DFT results

We ran PBEsol on Cs3AuBr2 in I4/mmm and found that its V/N is 45.9 Å^3/atom.
We ran MACE-MPA-0 (machine-learned potential) on Li<sub>3</sub>MgZn<sub>6</sub>Al<sub>2</sub> in R3m, #160 and found that its V/N is 16.5 Å^3/atom.
We ran HSE06+D3(BJ) on WVSe3Te in P3m1 and found that its V/N is 19.9 Å^3/atom.
When TiAg in Pmma, #51 is calculated with PET-OMat-S (machine-learned potential), the V/N is 17.3 Å^3/atom. Experiment gives TiAg (P4/mmm) a volume of 17.17 Å³/atom (diffraction).
When Cu2ZnPd in Fm-3m is calculated with PET-OMAD-S (machine-learned potential), the V/N is 12.7 Å^3/atom.
We ran BEEF-vdW on Zr<sub>4</sub>PdAu in P4/mmm, #123 and found that its V/N is 21.0 Å^3/atom.
When orthorhombic MgSiN2 in Pna21 (-2.4% uniaxial strain along [100]) is calculated with MACE-MPA-0 (machine-learned potential), the V/N is 10.7 Å^3/atom.
We ran r2SCAN-L on delafossite copper indium oxide in R-3m, #166 (+1% uniaxial strain along [0001]) and found that its V/N is 13.9 Å^3/atom. As measured, unstrained CuInO2 (R-3m) has a volume of 13.60 Å³/atom (diffraction).
When RbCa2TaO5 in Immm is calculated with PET-OMat-S (machine-learned potential), the V/N is 15.0 Å^3/atom.
When Ti<sub>3</sub>SnO<sub>8</sub> in C222, #21 is calculated with rigid-ion Morse (force field), the V/N is 11.9 Å^3/atom.
We ran MACE-MPA-0 (machine-learned potential) on BeHg2MgTe4 in I-4 and found that its V/N is 32.4 Å^3/atom.
We ran r2SCAN+rVV10 on GaBr<sub>2</sub>I in P-1, #2 and found that its V/N is 34.7 Å^3/atom.
We ran r2SCAN on titanium disulfide (TiS<sub>2</sub>) in P2<sub>1</sub>/c, #14 and found that its V/N is 17.9 Å^3/atom. Measurements on TiS2 (C2/m) find a volume of 39.12 Å³/atom (diffraction).
When Sn in Cmcm is calculated with PBEsol, the V/N is 37.6 Å^3/atom. Experimentally, Sn (I41/amd) has a volume of 27.06 Å³/atom (298 K, diffraction).
When silver niobate (AgNbO<sub>3</sub>) in P4mm, #99 is calculated with PET-OMAD-S (machine-learned potential), the V/N is 12.4 Å^3/atom. Experiment gives AgNbO3 (Pbcm) a volume of 12.15 Å³/atom (292 K, diffraction).
When ordered Si<sub>0.5</sub>Ge<sub>0.5</sub> in P3m1, #156 is calculated with vdW-DF3-opt1, the V/N is 21.4 Å^3/atom.
We ran SevenNet-0+D3(BJ) (machine-learned potential) on InGa<sub>4</sub>P<sub>3</sub>As<sub>2</sub> in R3m, #160 (+1% uniaxial strain along [11-20]) and found that its V/N is 22.2 Å^3/atom.
When CsTlSe in P4/nmm is calculated with MS-B86bl, the V/N is 41.2 Å^3/atom.
We ran HSE06 on ScNaTe<sub>2</sub> in P-42<sub>1</sub>m, #113 and found that its V/N is 28.9 Å^3/atom.
We ran MS-PBEl on V<sub>8</sub>Pd in I4/mmm, #139 and found that its V/N is 13.5 Å^3/atom.
When AuAg2Zn in C2/m is calculated with HSE12s, the V/N is 16.9 Å^3/atom.
When Cd<sub>2</sub>HfO<sub>4</sub> in C2/m, #12 (+0.75% biaxial strain in the (001) plane) is calculated with PBEsol, the V/N is 13.6 Å^3/atom.
When HgHfPd in P4/nmm, #129 is calculated with HSE06, the V/N is 19.4 Å^3/atom.
We ran PBEsol on MgTiTeO<sub>6</sub> in P312, #149 and found that its V/N is 11.2 Å^3/atom.
We ran PBEsol on Sc<sub>2</sub>NiTl in P4/mmm, #123 and found that its V/N is 18.7 Å^3/atom.
We ran r2SCAN on Ga<sub>3</sub>PNSb in Cm, #8 and found that its V/N is 19.5 Å^3/atom.
We ran PET-MAD-S 1.6 (machine-learned potential) on FrAg<sub>4</sub>Br<sub>5</sub> in Immm, #71 and found that its V/N is 29.5 Å^3/atom.
When Zr<sub>2</sub>Ni<sub>2</sub>Sn in Cmmm, #65 is calculated with HSE06, the V/N is 17.4 Å^3/atom. In the lab, Zr2Ni2Sn (P4/mbm) shows a volume of 17.05 Å³/atom (diffraction).
When Pb<sub>2</sub>Sb<sub>2</sub>O<sub>4</sub>IBr in Pm, #6 is calculated with r2SCAN, the V/N is 24.0 Å^3/atom.
When Y3Ag2 in Cmmm is calculated with r2SCAN, the V/N is 26.7 Å^3/atom.
When Ca<sub>4</sub>SbCl<sub>5</sub> in Immm, #71 is calculated with PET-OMat-S (machine-learned potential), the V/N is 28.8 Å^3/atom.
When In5GaP4Sb2 in C222 (-0.5% uniaxial strain along [010]) is calculated with LDA, the V/N is 26.8 Å^3/atom.